DFT results

crystal; space group; case; method; remark; result; measured
Nb2TaN3; P-3m1, #164; -; r²SCAN; -; DOS near EF (about ±0.2 eV) 0.435 states/eV per atom; -
SnHfSe4; Imma, #74; -; r²SCAN; -; volume 26.9 Å^3/atom; -
SiGeO4; Cmmm, #65; uniaxial strain ∥ [001]: +1.5%; PBE; -; "length of lattice vector a 6.092 Å; b-axis lattice constant 6.174 Å; lattice parameter c 2.843 Å; mass density 5.116 g/cm^3; mean nearest-neighbour distance 1.826 Å; minimum first-shell coordination distance d_min of O 1.808 Å"; -
TiSc3N4; Pm-3m, #221; -; WC; doubtful; DOS near EF (about ±0.2 eV) 0.160 states/eV per atom; -
MoWTe4; P-6m2, #187; (0001) biaxial strain, ε = -2.25%; PBE; -; hole effective mass (harmonic mean over directions) 0.571 m_0; -
In2S3; R-3m, #166; -; PBE+rVV10L; -; calculated energy gap 0.65 eV; In2S3 (β, I41/amd): band gap 2.0 eV (direct)
SnRu2Sr3O9; Cmmm, #65; (001) plane strained biaxially by +1.5%, remaining dimensions unchanged; PBEsol; -; calculated energy gap 0.00 eV; -
SiC7; P-43m; +0.8% biaxial strain in the (001) plane; GW (G0W0 from PBE); -; calculated direct gap Eg,dir 3.799 eV; -
InGaN2; Pmc21; +1.5% uniaxial strain along [010]; PBEsol; -; volume 13.4 Å^3/atom; -
NiRu2VSi2; Pmc21, #26; -; PBE; -; volume 12.7 Å^3/atom; -
AuLi5Cl6; C2/m, #12; -; PET-MAD-S 1.6 (machine-learned potential); -; E_form -1.73 eV per atom; -
AlScBi2O6; P4/mmm, #123; -; r²SCAN; -; volume 11.9 Å^3/atom; -
SnSi5Ge6; Pm, #6; -; PBE; -; E_form 0.06 eV per atom; -
Co5Pd3Si8; Cm, #8; uniaxial strain ∥ [100]: +3%; PBE; -; "maximum distance from Si to its first-shell neighbors 2.696 Å; ⟨ε⊥⟩ -1.030 %"; -
Ga2SeTe2; R-3m, #166; -; PBE+D3(BJ); -; "length of lattice vector a 3.969 Å; lattice parameter c 26.64 Å; mass density 6.490 g/cm^3; mean nearest-neighbour distance 2.737 Å"; -
wurtzite AlN; P63mc, #186; -; HSE06@PBE; -; calculated direct gap Eg,dir 5.525 eV; band gap 6.2 eV (wurtzite, 300 K, direct)
WSSe; -; two-dimensional crystal, -1.5% in-plane biaxial strain; PBEsol; doubtful; conduction band minimum below the vacuum level 3.31 eV; -
AlGaIn2N4; I-4, #82; (001) biaxial strain, ε = +3%; PBEsol; -; volume 13.2 Å^3/atom; -
weberite-type TaY3O7; C2221, #20; (001) biaxial strain, ε = -1.5%; PBEsol; -; "length of lattice vector a 7.354 Å; b-axis lattice constant 10.28 Å; lattice parameter c 7.480 Å; mass density 6.573 g/cm^3; mean nearest-neighbour distance 2.078 Å; minimum first-shell coordination distance d_min of Ta 1.935 Å"; TaY3O7 (C2221): a = 7.424, b = 10.476, c = 7.452 Å (diffraction, on the paper's own axes)
Ni3Pt3FeMn; P-4m2, #115; -; SevenNet-l3i5 (machine-learned potential); without LO-TO splitting; highest Γ-point phonon frequency 269 cm^-1; -
AlCu; R-3m; +2.4% uniaxial strain along [0001], other dimensions held; rSCAN; -; calculated energy gap 0.00 eV; unstrained AlCu (body-centered orthorhombic): band gap 0 eV (metallic, no gap)
MnCdS2; R3m, #160; -; revPBE; not the ground state; maximum spin magnetic moment on a single atom 4.356 Bohr magnetons; -
MoNbCN; R3m, #160; (0001) biaxial strain, ε = -2%; PBE; -; "length of lattice vector a 3.074 Å; lattice parameter c 15.63 Å; mass density 8.372 g/cm^3; mean nearest-neighbour distance 2.125 Å; minimum first-shell coordination distance d_min of N 2.190 Å; maximum distance from N to its first-shell neighbors 2.390 Å"; -
NbTaNa2O6; R-3, #148; -; PBE; doubtful: it includes the strain energy of another functional's geometry; E_form -2.61 eV per atom; -
AlB5N6; Cm; -; LDA; -; hole effective mass (harmonic mean over directions) 0.965 m_0; -
In4TeS3; -; two-dimensional crystal, +3% in-plane biaxial strain; HSEsol; -; calculated energy gap 2.35 eV; -
Ga2Al2PAs3; R3m, #160; -; PBE; -; E_form -0.46 eV per atom; -
TaGe2Sb; R3m, #160; (0001) biaxial strain, ε = +3%; r²SCAN; -; "length of lattice vector a 3.839 Å; lattice parameter c 20.39 Å; mass density 8.576 g/cm^3; mean nearest-neighbour distance 2.677 Å; minimum first-shell coordination distance d_min of Ge 2.598 Å; maximum distance from Ge to its first-shell neighbors 2.674 Å"; -
alpha-cristobalite-like CO2; -; -; LDA; -; electron effective mass 0.91 m_0; -
TiWO5; I4mm; at 16 GPa; r²SCAN; -; dilatation ΔV/V -12.06 %; -
MoS2; -; two-dimensional crystal, uniaxial Δa/a0 = +3%, with a the shortest lattice vector; PW91; -; conduction band minimum below the vacuum level 4.58 eV; -
Ti3HfSe8; Cm, #8; -; SevenNet-l3i5 (machine-learned potential); -; E_form -1.01 eV per atom; -